At the DFT-PBEsol level, the (0001) surface of Li5Ga2Al2 (space group P-3m1) shows a work function of 3.0 eV.

At the DFT (r2SCAN) level, the (22-1) surface of PtGaS (space group P21/c) shows a work function of 5.4 eV.

According to DFT (r2SCAN), a (10$\bar{1}$2)-oriented surface of ScSe (space group P6$_3$/mmc, #194) has a work function of 3.0 eV.

According to DFT (r2SCAN), a (100)-oriented surface of Ti$_2$La$_3$Ge$_4$N$_{11}$ (space group P4, #75) has a work function of 4.5 eV.

According to DFT (r2SCAN), a (012)-oriented surface of Ag$_5$Sc$_6$ (space group Immm, #71) has a work function of 3.1 eV.

According to DFT-PBEsol, the (11-20) surface of BaHg5 (space group P6/mmm) has a work function of 3.6 eV.

Measurements on GaAs (F-43m) find a work function of 4.7 eV (p-type). At the DFT (r2SCAN) level, a (311)-oriented surface of rock salt GaAs shows a work function of 4.9 eV.

Experiment gives Fe2CaAs2 (122-type iron arsenide, I4/mmm) a work function of 2.7 eV ((001) face, photoemission spectroscopy). At the DFT (r2SCAN) level, a (103)-oriented surface of Fe$_2$CaAs$_2$ (space group I4/mmm, #139) shows a work function of 4.0 eV.

According to DFT (r2SCAN), a (101)-oriented surface of Pt$_2$SrGe$_2$ (space group P2$_1$/c, #14) has a work function of 4.0 eV.

According to DFT (r2SCAN), a (101)-oriented surface of PdFe$_2$ (space group I4/mmm, #139) has a work function of 4.2 eV.

At the DFT (r2SCAN) level, a (110)-oriented surface of Cu$_2$Ni$_2$H$_3$ (space group Cmmm, #65) (spin polarization neglected) shows a work function of 5.0 eV.

According to DFT (r2SCAN), a (151)-oriented surface of ScGe$_3$ (space group Cmcm, #63) has a work function of 4.4 eV.

At the DFT (r2SCAN) level, a (20$\bar{1}$)-oriented surface of Ag$_3$IO$_6$ (space group C2/m, #12) shows a work function of 6.9 eV.

According to DFT (LDA), a (021)-oriented surface of Ba$_3$P (space group C2/m, #12) has a work function of 2.4 eV.

According to r2SCAN+rVV10, a (10$\bar{1}$1)-oriented surface of Ω-MoU$_2$ has a work function of 4.0 eV.

At the r2SCAN+rVV10 level, the (001) surface of NdHf3S6 (space group Cmcm) shows a work function of 2.1 eV.

At the DFT (r2SCAN) level, the (20-1) surface of Co3Ni2Pt3Cu (space group C2) shows a work function of 5.0 eV.

According to DFT-PBEsol, a (131)-oriented surface of WV (space group Cmmm, #65) has a work function of 4.9 eV.

At the DFT (r2SCAN) level, a (10$\bar{2}$)-oriented surface of Sn$_2$In$_8$O$_{15}$ (space group C2/c, #15) shows a work function of 3.9 eV.

According to DFT (r2SCAN), a (31$\bar{1}$)-oriented surface of W$_3$Ta$_2$Si$_{10}$ (space group C2/m, #12) has a work function of 5.0 eV.

At the DFT (r2SCAN) level, a (10$\bar{1}$3)-oriented surface of Al$_3$Co (space group P6$_3$/mmc, #194) (spin polarization neglected) shows a work function of 4.4 eV.

At the DFT (r2SCAN) level, a (001)-oriented surface of PtTe$_5$ (space group P2$_1$/m, #11) shows a work function of 4.8 eV.

At the DFT (r2SCAN) level, a (111)-oriented surface of Rh$_2$Co$_3$Fe$_3$ (space group P4/mmm, #123) shows a work function of 4.7 eV.

According to r2SCAN+rVV10, a (010)-oriented surface of ReAsSe (space group Pmn2$_1$, #31) has a work function of 5.2 eV.

At the r2SCAN+rVV10 level, a (10$\bar{1}$0)-oriented surface of PbNaP (space group P6$_3$mc, #186) shows a work function of 3.3 eV.

At the r2SCAN+rVV10 level, a (0001)-oriented surface of Pt$_2$Os (space group P$\bar{3}$m1, #164) shows a work function of 5.4 eV.

According to DFT (r2SCAN), a (0001)-oriented surface of Li$_3$BO (space group R$\bar{3}$m, #166) has a work function of 2.4 eV.

At the DFT (r2SCAN) level, a (10$\bar{1}$)-oriented surface of Ga$_6$Pt$_3$Sr (space group P2$_1$/m, #11) shows a work function of 3.4 eV.

According to DFT-PBEsol, a (110)-oriented surface of CsCl-type AlRh has a work function of 5.0 eV.

According to r2SCAN+rVV10, a (31$\bar{3}$)-oriented surface of AgNaSe$_2$ (space group C2/m, #12) has a work function of 4.5 eV.

According to DFT (r2SCAN), the (210) surface of HfMo (space group Pm-3m) has a work function of 3.9 eV.

At the DFT (r2SCAN) level, the (201) surface of Ti4N3 (space group Cmmm) shows a work function of 3.0 eV.